DFT results

According to PBEsol, MgCdZn2Se4 [#25] (remark: doubtful) has a static dielectric constant ε0 of 9.7.

According to PBEsol, TiPdGe [#189] (uniaxial strain ε = +0.5% along [11-20]) has a V/N of 15.3 Å³ per atom. Experimentally, unstrained TiPdGe (P-62m) has a volume of 15.52 Å³/atom (293 K, diffraction).

According to PBEsol, KLiHgSe2 [I-4m2] has a frequency of the lowest Γ-point optical mode (negative values denote imaginary frequencies) of 56.99 cm^-1.

At the LDA level, AuIn2 [#225] shows a V/N of 22.4 Å³ per atom. Experiment gives AuIn2 (Fm-3m) a volume of 22.91 Å³/atom (diffraction).

According to rSCAN, gallium phosphide [#187] has a V/N of 17.4 Å³ per atom. When GaP (F-43m) is measured, the volume is 20.24 Å³/atom (diffraction).

At the PBEsol level, strontium hexafluorotitanate [#166] ((0001) plane strained biaxially by -2.25%, remaining dimensions unchanged) shows an energy relative to the unstrained structure of 6.980 meV per atom and a mean biaxial stress (tension positive) of -4.211 GPa.

At the vdW-DF3-opt2 level, NaHf2N3 [#164] (ε_biax = +1% in the (0001) plane) shows a V/N of 12.8 Å³ per atom.

At the HSE06 level, ZrPdNiGe [F-43m] shows a frequency of the lowest Γ-point optical mode (negative values denote imaginary frequencies) of 76.86 cm^-1.

According to LDA, GaAlAs2 [#25] (remark: doubtful: it includes the strain energy of another functional's geometry) has an E_f of -0.39 eV per atom.

At the PBEsol level, Ca2InGaN2 [#99] (under an applied pressure of 3 GPa) shows a V/N of 16.1 Å³ per atom.

At the r2SCAN level, copper(III) oxide [#43] (remark: doubtful: two programs disagree under PBEsol) shows a unit-cell parameter c of 3.447 angstrom.

At the HSE06 level, Na2CaHfTe4 [#10] (remark: without LO-TO splitting) shows a maximum zone-center phonon frequency (no LO-TO splitting) of 209 cm^-1.

According to HSE06, cubic cadmium sulfide [#216] (uniaxial strain ε = +2.4% along [111]) has a calculated Eg^dir of 1.723 eV. Experimentally, unstrained CdS (sphalerite, F-43m) has a band gap of 2.4 eV.

At the evGW0@r2SCAN level, gallium selenide [#8] shows a calculated band gap Eg of 1.73 eV. In the lab, GaSe (ε) shows a band gap of 2.0 eV (298 K, direct).

According to AM05, Cs5AuI4 [#139] has a calculated Eg^dir of 3.027 eV.

At the HSE06 level, CaTl2I4 [#12] (uniaxial strain ε = -2.4% along [010]) shows a calculated band gap Eg of 3.13 eV.

At the HSE06 level, Ti3TaNb2W3Al3 [#35] shows a DOS near EF (about ±0.4 eV) of 0.389 states/eV per atom and an enthalpy of mixing ΔH_mix from the P4mm end members TiNbWAl and TiTaWAl of 0.152 meV per atom.

According to r2SCAN, Li2Ga2Se3Te [#5] (ε_biax = -1% in the (010) plane) has an energy relative to the unstrained structure of 0.898 meV per atom and a mean biaxial stress (tension positive) of -0.590 GPa.

At the SevenNet-l3i5 (machine-learned potential) level, kesterite-type Cu2ZnGeTe4 (uniaxial strain ε = +1% along [100]) shows a frequency of the lowest Γ-point optical mode (negative values denote imaginary frequencies) of 50.92 cm^-1.

According to SOGGA, NiZn8 [#139] has a calculated band gap Eg of 0.00 eV.

According to HSE06, Sc6In2GaS3 [#12] has an E_f of -1.29 eV per atom.

According to r2SCAN+D3(BJ)-ATM, Mg3HfZrTiN6 [C2] (remark: doubtful: it includes the strain energy of another functional's geometry) has an E_f of -1.64 eV per atom.

At the r2SCAN+D3(BJ) level, SnPtS4 [P-3m1] shows a harmonic mean of the directional hole effective masses of 1.168 m_0.

According to PET-MAD-S 1.6 (machine-learned potential), SrHgIn2Ge [#107] ((110) plane strained biaxially by -2.4%, remaining dimensions unchanged) has an energy relative to the unstrained structure of 10.62 meV per atom and a mean biaxial stress (tension positive) of -2.911 GPa.

At the PET-OMat-S (machine-learned potential) level, Na2TlAsSe4 [#121] shows an E_f of -0.54 eV per atom.

According to PET-OMat-S (machine-learned potential), NaC [Immm] has a V/N of 18.1 Å³ per atom. In experiments on it, the volume is 18.05 Å³/atom (diffraction).

According to MACE-MPA-0 (machine-learned potential), Ti6InSi [#187] has a V/N of 16.8 Å³ per atom.

According to optPBE-vdW, Ba2Rh [#225] has a DOS near EF (about ±0.2 eV) of 0.891 states/eV per atom and a ⟨vF⟩ of 3.501 10⁵ m/s.

According to HSE06, H8PNF2 [#216] (remark: doubtful: it includes the strain energy of another functional's geometry) has an enthalpy of mixing ΔH_mix from the P-43m end members H4NF and H4PF of 26.86 meV per atom.

At the HSE06 level, Ga3AlAs3Sb [#160] shows an E_f of -0.41 eV per atom.

At the PBEsol level, CsGaC2S6 [#148] shows a V/N of 24.2 Å³ per atom.

At the r2SCAN level, wurtzite boron nitride (strained +3.38% in shear between [1-100] and [11-20]) (remark: without LO-TO splitting) shows a maximum zone-center phonon frequency (no LO-TO splitting) of 1148 cm^-1. Experiment gives unstrained BN (hexagonal layered (h-BN), P63/mmc) a highest zone-centre phonon of 1365 cm⁻¹ (powder, Raman spectroscopy).